Simulation summary

With r²SCANh, we obtain for Lu1 Na1 O2 (I4₁/amd, No. 141) (at the lattice parameters of NaYO₂) a computed lowest direct bandgap of 5.202 eV. Calculations on Al2 As1 In2 P1 Sb2 (Fmm2, No. 42) (+2% strain applied along the [100] axis) with HSE06 yield a computed lowest direct bandgap of 0.975 eV, an energy relative to the unstrained structure of 2.951 meV/atom and a uniaxial stress (tension positive) of 1.681 GPa. With r²SCAN, we obtain for ordered Cd₀.₇₅Zn₀.₂₅Se (R3m, No. 160) (at p = 3 GPa) a computed lowest direct bandgap of 1.189 eV. Calculations on Cd1 F6 Rb1 Sc1 (P312, No. 149) with r²SCAN+SOC yield a computed lowest direct bandgap of 5.963 eV. With rev-vdW-DF2, we obtain for S4 Sn1 Sr2 (P2₁/m, No. 11) a computed lowest direct bandgap of 2.074 eV. Calculations on Sn1 Te4 Tl2 Zn2 (C2/m, No. 12) with PBEsol+U yield a computed lowest direct bandgap of 0.708 eV. Calculations on Bi1 Ga2 La1 O6 (Imm2, No. 44) (at the lattice parameters of LaBiAl₂O₆) with r²SCAN yield a computed lowest direct bandgap of 3.757 eV. With DD-r²SCANH, we obtain for HfAuGa (F-43m) a computed lowest direct bandgap of 1.366 eV. Calculations on tetragonal double perovskite Sr₂CdWO₆ (at p = 6 GPa) with HSE06 yield a computed lowest direct bandgap of 4.627 eV. With TASK, we obtain for pyrite-type ZnO₂ ((001) in-plane biaxial strain of -1.5%) a computed lowest direct bandgap of 3.558 eV. Calculations on Pb2 Se2 Sn1 Te1 (P3m1, No. 156) with GW (G0W0@HSE06) yield a computed lowest direct bandgap of 0.672 eV. Calculations on B2 Ba2 Cd1 O6 (C2/m, No. 12) (+3% strain applied along the [010] axis) with evGW0@r²SCAN yield a computed lowest direct bandgap of 5.632 eV. Experimentally, Bi2 Ge1 O5 (orthorhombic, Cmc21) has an optical gap of 3.35 eV (powder, nanostructure, from absorption edge near 370 nm, nanosheet microflowers, UV-vis diffuse reflectance). Calculations on Bi2 Ge1 O5 (Cmc2₁, No. 36) ((100) in-plane biaxial strain of +0.75%) with r²SCAN yield a computed lowest direct bandgap of 3.059 eV. Experimentally, unstrained YZnAsO (P4/nmm) has a band gap of 1.9 eV (optical). With WC, we obtain for YZnAsO (P4/nmm) (on the lattice of YZnPO) a computed lowest direct bandgap of 1.167 eV. Calculations on Na1 S2 Sc1 (R3̄m, No. 166) with HSE06 yield a computed lowest direct bandgap of 3.699 eV. With DD-RSH-CAM, we obtain for Ga1 Hf1 Li1 Pt1 (F4̄3m, No. 216) a computed lowest direct bandgap of 2.320 eV. As measured, Cd0.5Zn0.5S0.5Se0.5 (wurtzite, P63mc) has a band gap of 2.45 eV (film, 300 K, optical transmission). Calculations on Cd1 S1 Se1 Zn1 (P6̄m2, No. 187) with HSE06 yield a computed lowest direct bandgap of 1.382 eV. Calculations on ferruccite (NaBF₄) (Cmcm, No. 63) with DD-RSH-CAM yield a computed lowest direct bandgap of 16.27 eV. With HSE06, we obtain for Ag3SO4F (P-43m) a computed lowest direct bandgap of 3.779 eV. With DD-RSH-CAM+SOC, we obtain for La1 O6 Sb1 Sr2 (C2/m, No. 12) a computed lowest direct bandgap of 7.388 eV. Calculations on wurtz-stannite MgCu₂SiSe₄ with B3LYP yield a computed lowest direct bandgap of 2.465 eV. Calculations on Ag1 Cu2 Fr1 Se2 (C2/m, No. 12) (under biaxial strain of +2% in the (010) plane, other dimensions fixed) with TM yield a computed lowest direct bandgap of 1.503 eV. With PBEsol, we obtain for K2HfCl4Br2 (I4/m) (on the lattice of Rb2HfCl4Br2) a computed lowest direct bandgap of 3.753 eV. Calculations on Cd3GeI8 (R-3m) (+1% biaxial strain in the (0001) plane) with rVV10 yield a computed lowest direct bandgap of 1.834 eV.